Formula & Space group & System & Theory & Remark & Result & experiment \\
\hline
Ti3MoCuNi & I4/mmm & -1% biaxial strain in the (110) plane & CHGNet 0.3.0 (machine-learned potential) & - & average volume per atom 15 Å³ per atom & - \\
tetragonal LaTaO$_4$ & I4$_1$/a & biaxially strained by +2.4% in the (001) plane & HSE06 & - & average volume per atom 15 Å³ per atom & unstrained LaTaO4 (Cmc21): volume = 13.63 Å³/atom (diffraction) \\
Cu7Si & Fm-3m & - & MACE-MPA-0 (machine-learned potential) & - & E$_f$ 0.0 eV/atom & - \\
rhombohedral ZrTaC & R3m & - & LDA & - & electronic density of states near the Fermi level (within about 0.2 eV) 0.626 states/eV per atom; average electron speed at the Fermi level 4.067 10⁵ m/s & - \\
RuPt & P-6m2 & - & OFR2 & - & ab-plane ρ × λ 5.294 10⁻¹⁶ Ω m²; c-axis resistivity scaling figure of merit (ρ$_{0λ}$) 5.081 10⁻¹⁶ Ω m² & - \\
rhombohedral CaPd$_2$Sn & R-3m & - & PET-MAD-S 1.6 (machine-learned potential) & - & shear modulus (VRH average) 29.19 GPa; Young's modulus (Voigt–Reuss–Hill average) 74.96 GPa; stiffness matrix element C11 151.0 GPa; stiffness matrix element C12 65.49 GPa; stiffness matrix element C13 29.46 GPa; stiffness matrix element C33 54.52 GPa & - \\
tetragonal Si$_7$C & P-4m2 & biaxially strained by +1% in the (001) plane & CHGNet 0.3.0 (machine-learned potential) & doubtful: it relaxed to a cell whose proportions differ from the given one's by over 8% & average volume per atom 17 Å³ per atom & - \\
tetragonal MoRu$_3$Al$_2$ & P4/mmm & - & AM05 & - & average volume per atom 14 Å³ per atom & - \\
hexagonal Ta$_2$AlB & P6$_3$/mmc & - & PET-OMat-S (machine-learned potential) & - & softest optical mode frequency at q = 0 (negative if unstable) 62.46 cm^-1 & - \\
Tl2SnPbSe3 & Cm & - & optB88-vdW & - & theoretical min. direct gap 0.630 eV & - \\
monoclinic Tl$_3$TeBr & C2/m & biaxially strained by -1.5% in the (100) plane & HSE06 & - & maximum distance from Tl to its first-shell neighbors 4.190 Å; out-of-plane strain normal to (100) 1.995 % & - \\
Cu2CdHfSe2Te2 & Fmm2 & - & MACE-MPA-0 (machine-learned potential) & - & average volume per atom 28 Å³ per atom & - \\